Computed values

- Sr<sub>2</sub>Ni<sub>3</sub>O<sub>5</sub> in Cmmm, #65: PET-OMat-S (machine-learned potential) G<sub>H</sub> 51.29 GPa, VRH Young's modulus 128.6 GPa, Voigt-Reuss-Hill Poisson ratio ν<sub>VRH</sub> 0.253, longitudinal wave velocity of the polycrystalline aggregate 5.399 km s⁻¹, transverse elastic wave velocity in the polycrystal 3.103 km s⁻¹, θ<sub>D</sub> from the mean sound velocity 431.5 K
- VFeCoGa in F-43m, #216, +0.8% uniaxial strain along [001]: MS1 mean atomic volume 12 A^3/atom
- Zr2Sn2S5Se3 in P3m1: rev-vdW-DF2 m<sub>h</sub>* (harmonic average over directions) 0.321 m_e
- YZnAl in P63/mmc: DFT (r2SCAN) (remark: doubtful: the average over energy may be far from the value at the Fermi level itself, and can even change the other way) average DOS within approximately ±0.2 eV of the Fermi level 0.508 states/eV per atom
- MoN (molybdenum mononitride) in P6<sub>3</sub>/mmc, #194, -0.5% biaxial strain in the (11-20) plane: DFT (r2SCAN) relative change in the (11-20) interplanar spacing 0.349 %
- CuGa<sub>4</sub>MnSe<sub>8</sub> in R3m, #160, on the lattice of CuIn4MnSe8: hybrid DFT (HSE06) net spin moment 0.3 μB/atom
- RbZn<sub>4</sub>As<sub>3</sub> in P4/mmm, #123: DFT (LDA) mean atomic volume 21 A^3/atom; vs expt.: volume = 22.52 Å³/atom (200 K, diffraction)
- low-temperature monoclinic barium bismuth oxide in P2<sub>1</sub>/c, #14: hybrid DFT (HSE06) calculated energy gap 0.6 eV
- Y<sub>5</sub>AgIn<sub>4</sub> in P4/mmm, #123: hybrid DFT (HSE06) calculated energy gap 0.0 eV
- In<sub>2</sub>Ga<sub>3</sub>AlAs<sub>6</sub> in P2, #3: DFT (r2SCAN) lattice parameter a 5.806 Å, unit-cell parameter b 5.832 Å, c-axis lattice parameter 9.160 Å, volumetric mass density 5.166 g/cm³, mean nearest-neighbour distance 2.489 Å
- ordered Mg<sub>0.25</sub>Cd<sub>0.75</sub>Se<sub>0.25</sub>Te<sub>0.75</sub> in P3m1, #156, -3.6% biaxial strain in the (0001) plane: hybrid DFT (HSE06) lattice parameter a 4.385 Å, c-axis lattice parameter 15.29 Å, volumetric mass density 5.367 g/cm³, mean nearest-neighbour distance 2.725 Å, minimum first-shell distance around Mg 2.739 Å, maximum first-shell Mg–neighbour separation r<sub>max</sub> 2.786 Å
- ZnInPTe in R3m, #160: BLYP mean atomic volume 30 A^3/atom
- Pt<sub>2</sub>Pd<sub>3</sub>Ni<sub>3</sub> in Pmmm, #47: DFT (r2SCAN) net spin moment 0.6 μB/atom
- CuGa<sub>2</sub>PS<sub>2</sub> in I-4m2, #119, +4.5% uniaxial strain along [001], other dimensions held: hybrid DFT (HSE06) calculated direct gap E<sub>g</sub>,dir 1.518 eV, m<sub>h</sub>* (harmonic average over directions) 0.406 m_e
- SrY<sub>2</sub>S<sub>3</sub> in P-3m1, #164, P-3m1 order with 33% unlike pairs: optB88-vdW average DOS within approximately ±0.4 eV of the Fermi level 0.342 states/eV per atom
- LaIr<sub>2</sub>Sn<sub>2</sub> in I4/mmm, #139, on the lattice of LaIr2Ga2: hybrid DFT (HSE06) average DOS within approximately ±0.2 eV of the Fermi level 0.345 states/eV per atom, G<sub>H</sub> 81.45 GPa, VRH Young's modulus 220.8 GPa, C<sub>11</sub> 324.7 GPa, C<sub>12</sub> 185.3 GPa, C<sub>13</sub> 222.5 GPa